Computed values

WMoS6 (#99); PET-OMAD-S (machine-learned potential) (remark: without LO-TO splitting); highest-frequency Γ mode without LO–TO splitting: 528 cm-1
zinc silicon nitride (#187); PBE (remark: without LO-TO splitting); highest-frequency Γ mode without LO–TO splitting: 569 cm-1
HfZrTiN3 (#156); SevenNet-0 (machine-learned potential) (remark: without LO-TO splitting); highest-frequency Γ mode without LO–TO splitting: 541 cm-1
zincblende cadmium telluride (#216); PET-OMat-S+D3(BJ) (machine-learned potential) (remark: without LO-TO splitting); highest-frequency Γ mode without LO–TO splitting: 139 cm-1; vs experiment: highest zone-centre phonon = 141 cm⁻¹ (Raman scattering)
CrScF5 (#71); MACE-MPA-0 (machine-learned potential) (remark: without LO-TO splitting); highest-frequency Γ mode without LO–TO splitting: 553 cm-1
zinc-blende HfC (F-43m); PW91 (remark: without LO-TO splitting); highest-frequency Γ mode without LO–TO splitting: 542 cm-1
ScSbSeTe2, 2D form; MACE-MPA-0 (machine-learned potential) (remark: without LO-TO splitting); highest-frequency Γ mode without LO–TO splitting: 224 cm-1
SnTiS2Se2 (#156), +1% biaxial strain in the (0001) plane; LDA (remark: without LO-TO splitting); highest-frequency Γ mode without LO–TO splitting: 335 cm-1